DFT results

With PET-OMat-S (machine-learned potential), we obtain for Ba₂FeNbO₆ (P4/mmm, no. 123) (ordering with P4/mmm symmetry, 67% of pairs unlike) a volume of 14 Å³/atom.
When CsPbBr3 (Pm-3m) is measured, the volume is 40.45 Å³/atom (diffraction). With PET-OMat-S (machine-learned potential), we obtain for cubic CsPbBr₃ a volume of 43 Å³/atom.
Calculations on Pb₃Si₅ (Pmm2, no. 25) with GGA-PBE yield a volume of 28 Å³/atom.
With rev-vdW-DF2, we obtain for Ge₃Ta₅C₅Sn₃ (P3m1, no. 156) (under 4 GPa pressure) a volume of 17 Å³/atom.
In experiments on unstrained CaZrO3 (Pm-3m), the volume is 12.99 Å³/atom (diffraction). With SevenNet-l3i5+D3(BJ) (machine-learned potential), we obtain for CaZrO3 (P3m1) (-2% biaxial strain in the (0001) plane) a volume of 12 Å³/atom.
With PET-OMAD-S+D3(BJ) (machine-learned potential), we obtain for Rb₅PI₂ (P4/mmm, no. 123) (under 0.5 GPa pressure) a volume of 48 Å³/atom.
With GGA-PBE, we obtain for CdSnO₃ (C2/m, no. 12) (under biaxial strain of -2% in the (010) plane) a volume of 14 Å³/atom.
With LDA, we obtain for TiTaSi₄ (Amm2, no. 38) a volume of 14 Å³/atom.
Calculations on GdCuSb₂ (P4/nmm, no. 129) (under biaxial strain of -0.5% in the (100) plane) with GGA-PBE yield a volume of 23 Å³/atom.
Calculations on HfMoN₂ (P6̄m2, no. 187) with GGA-PBE yield a volume of 11 Å³/atom.
With GGA-PBE, we obtain for Hf₂ZrGeO₈ (Amm2, no. 38) a volume of 11 Å³/atom.
With r²SCAN, we obtain for NbW₅IrPt (Pmm2, no. 25) a volume of 16 Å³/atom.
Calculations on HfRuN2 (P-6m2) with GGA-PBEsol yield a volume of 11 Å³/atom.
With MACE-MPA-0 (machine-learned potential), we obtain for Hf₃NbO₈ (Pm3̄m, no. 221) (under 4.5 GPa pressure) a volume of 11 Å³/atom.
With rigid-ion Morse (force field), we obtain for Li₂CoTiO₄ (P2/m, no. 10) a volume of 9 Å³/atom.
With PET-OMat-S (machine-learned potential), we obtain for WTi₄C₅ (R3̄m, no. 166) a volume of 10 Å³/atom.